GGA-PBEsol predicts that bridgmanite (MgSiO3) (Pnma) has a lattice parameter a of 4.944 Å, a lattice parameter b of 6.917 Å, a c of 4.789 Å, a mass density of 4.072 g/cm³, a mean nearest-neighbor separation of 1.839 Å and a shortest Si–neighbor distance in the first coordination shell of 1.789 Å. In experiments on it, a = 4.931, b = 6.899, c = 4.778 Å (diffraction, on the paper's own axes) and the density is 4.1 g/cm³ (perovskite, 298 K, magnesium end-member).
PW91 gives Sr2CaWO6 (Fm-3m) (remark: doubtful: it includes the strain energy of another functional's geometry) an E_f of -2.79 eV per atom.
GFN1-xTB (tight binding) predicts that In4Al2P5Sb (#8) has a volume per atom of 25.1 Å^3/atom.
GGA-PBE predicts that CoNi3Ge2Si2 (#6) has a volume per atom of 12.8 Å^3/atom.
GGA-PBEsol gives LaYAl2O6 (I-42m) (+3% biaxial strain in the (100) plane) a c of 7.764 Å, a mass density of 5.780 g/cm³, a mean nearest-neighbor separation of 2.014 Å, a shortest O–neighbor distance in the first coordination shell of 1.897 Å, a longest O–X distance (X = first-shell neighbor) of 1.945 Å and a strain component in the direction normal to (100) of -1.817 %.
GGA-PBEsol gives HfSi3O8 (#12) (lattice parameters set to GeSi3O8 values) a harmonic average of the effective mass of holes over crystal directions of 1.408 m_e.
SCAN predicts that RhAgCd2 (#225) has a volume per atom of 17.1 Å^3/atom.
WC predicts that caesium silver antimony iodide (#123) (biaxial ε∥ = +3.6%, (100) plane) has a volume per atom of 45.2 Å^3/atom.
PET-OMat-S (machine-learned potential) gives Ag9InSn2 (#187) a Voigt–Reuss–Hill shear modulus of 12.11 GPa, a Hill Young's modulus EH of 34.39 GPa, a C11 of 88.56 GPa, a C12 of 74.72 GPa, a C13 of 46.41 GPa and a C33 of 127.3 GPa.
GGA-PBEsol gives a 2D sheet of Bi4Sb2Te9 (in-plane strain: +0.5%, biaxial) an energy difference ΔE with respect to the unstrained lattice of 0.355 meV atom⁻¹ and a mean in-plane 2D stress (positive = tensile) of 0.356 N/m.
GLLB-SC gives ordered Zr0.25Ti0.75O2 (#115) (at 16 GPa) a theoretical electronic band gap of 4.09 eV.
PBE+D3(BJ) gives AlB5Sb6 (Amm2) a mass density of 4.878 g/cm³, a mean nearest-neighbor separation of 2.185 Å, a lattice parameter a of 7.198 Å, a lattice parameter b of 3.806 Å, a c of 20.17 Å and a first-shell ⟨d⟩ at the Sb site of 2.179 Å.
GGA-PBEsol predicts that RhCo2 (#164) has a lattice parameter a of 2.569 Å, a c of 12.22 Å, a mass density of 10.50 g/cm³, a mean nearest-neighbor separation of 2.464 Å, a shortest Co–neighbor distance in the first coordination shell of 2.417 Å and a longest Co–X distance (X = first-shell neighbor) of 2.569 Å.
GGA-PBE predicts that dicalcium stannate (#55) (-1% uniaxial deformation along [001]) has an energy difference ΔE with respect to the unstrained lattice of 0.849 meV atom⁻¹ and an axial stress under uniaxial loading (tensile positive) of -1.999 GPa.
PBE+D3(BJ) predicts that B6N5As (Cm) has a mass density of 2.523 g/cm³, a mean nearest-neighbor separation of 1.497 Å, a lattice parameter a of 13.11 Å, a lattice parameter b of 2.551 Å, a c of 9.095 Å and a conventional unit-cell parameter β of 114.7 deg.
GGA-PBEsol predicts that Ti2RuFeO6 (#146) (-0.75% uniaxial deformation along [11-20]) has a volume per atom of 9.6 Å^3/atom.
GGA-PBEsol predicts that rutile hafnium(IV) oxide has a theoretical electronic band gap of 3.84 eV. Measurements on HfO2 (phase not stated) find a band gap of 5.6 eV.
CHGNet 0.3.0 (machine-learned potential) gives LaAg2 (#191) a wavenumber of the lowest-lying optical phonon at the Brillouin zone centre (negative if imaginary) of 37.36 cm^-1.
SevenNet-0+D3(BJ) (machine-learned potential) predicts that HfZrCl8 (P2) has a B0 of 11 GPa.
GGA-PBEsol gives ordered Hf0.5Ti0.5N (#5) (biaxial ε∥ = +1.2%, (001) plane) a lattice parameter a of 5.421 Å, a lattice parameter b of 9.389 Å, a c of 5.313 Å, a mass density of 9.962 g/cm³, a mean nearest-neighbor separation of 2.160 Å and a shortest Hf–neighbor distance in the first coordination shell of 2.183 Å.
RPBE+D3 predicts that ordered Ga0.5Al0.5P (#115) (biaxial ε∥ = -0.8%, (100) plane) has a harmonic average of the effective mass of holes over crystal directions of 0.285 m_e, an energy difference ΔE with respect to the unstrained lattice of 1.491 meV atom⁻¹ and an average of the two in-plane principal stresses (tension taken as positive) of -1.424 GPa.
r²SCAN gives TiNbN2 (#74) an E_f of -1.57 eV per atom.
GGA-PBEsol gives TaNbO5 (#6) (biaxial ε∥ = -1.6%, (001) plane) (remark: doubtful) a harmonic average of the effective mass of holes over crystal directions of 2.205 m_e.
GGA-PBEsol gives MnN2O6 (#205) (-1% uniaxial deformation along [111]) (remark: doubtful) a me* of 2.04 m_e.